Al5P4Sb in Imm2 by r2SCAN => atomic volume 22 Å^3/atom
AlB2-type ScB₂, (0001) plane strained biaxially by +0.8% by r2SCAN => atomic volume 10 Å^3/atom; vs lab value: unstrained ScB2 (P6/mmm): volume = 10.08 Å³/atom (diffraction)
ordered AlAs₀.₈Sb₀.₂ in I4̄, -0.8% strain applied along the [001] axis by PET-MAD-S 1.6 (machine-learned potential) => atomic volume 24 Å^3/atom
SrCoAl₆ in P4/mmm by vdW-DF2 => atomic volume 20 Å^3/atom